When the (11-20) surface of V2AlN in R-3m (5.7 Å film) is calculated with DFT-PBEsol, the DOS near E_F (about ±0.2 eV) is 0.852 states/eV per atom.
We ran PBEsol+SOC on the As_Al defect (site 3 of 3) in WAl5 in P6_322 (dopant: As, 10%) and found that its DOS near E_F (about ±0.4 eV) is 0.312 states/eV per atom.
When the (010) surface of ordered In0.6Al0.4P in Cm (6.1 Å slab) is calculated with DFT (r2SCAN), the IP is 5.66 eV.
When Tl substituting for Sn in alpha-SnO in P4/nmm (1 in 16) is calculated with rVV10, the DOS near E_F (about ±0.4 eV) is 0.100 states/eV per atom.
Experimentally, Ga2AlN3 (alloy, P63mc) has a band gap of 4.09 eV (film, photoluminescence peak). We ran PBEsol+D3 on the As_N defect (site 1 of 3) in Ga2AlN3 in P-4m2 (1 out of 24) and found that its calculated maximum bandgap in the neighbourhood of the Fermi energy is 1.079 eV and its calculated ε(lowest unoccupied) − ε(highest occupied) is 1.079 eV.
We ran DFT (r2SCAN) on a (11-20)-oriented film of Pt2Al3 (~8 Å thick) and found that its DOS near E_F (about ±0.2 eV) is 0.260 states/eV per atom.
We ran DFT-PBEsol on the Hf_Y defect in Mg2YAg in Cmcm (1 out of 8) and found that its ΔE_sub is 1.48 eV.
When the Sb_Cu defect in copper in Fm-3m (1 out of 27) is calculated with DFT (r2SCAN), the unit-cell edge length a is 3.621 Å, the average distance from the impurity site to the 12 nearest atoms is 2.627 Å and the ΔV/V (per-atom volumes) is 3.745 %.
When MnRh6Cd5 in Cmmm is calculated with DFT (r2SCAN), the crystal density is 10.63 g/cc, the mean NN distance is 2.704 Å, the unit-cell edge length a is 4.489 Å, the length of lattice vector b is 13.48 Å, the c-axis length is 6.372 Å and the average distance from Cd to its 8 nearest neighbors is 2.769 Å.
When the (100) surface of Ca2RhF8 in C2/m (9.0 Å slab) is calculated with DFT (r2SCAN), the net magnetization is 0.09 μB per atom.
When a (010)-oriented film of Ba3SnCl2 (thickness t ≈ 10 Å (ordered-cell indices)) is calculated with v2-sregTM, the calculated electronic band gap is 0.00 eV.
We ran MN12-SX on the neutral N_P defect (site 2 of 2) in B6N3P2As in P3m1 (48 atoms per supercell) and found that its DOS near E_F (about ±0.4 eV) is 0.015 states/eV per atom.
We ran DFT-PBEsol on the (110) surface of full-Heusler Rh2NiSn (6.5 Å slab) and found that its net magnetization is 0.36 μB per atom.
When a 2D sheet of BiSb2GaSe6 in Cm (number of layers: 1) is calculated with r²SCAN+rVV10 (remark: doubtful), the EA is 5.04 eV.
We ran PET-MAD-S 1.6 (machine-learned potential) on Ag2BiSbF8 in I4/mmm and found that its B_0 is 83 GPa.
When Ta2Au in Fmmm is calculated with rev-vdW-DF2 (remark: doubtful: it includes the strain energy of another functional's geometry), the ΔH_f is -0.14 eV per atom.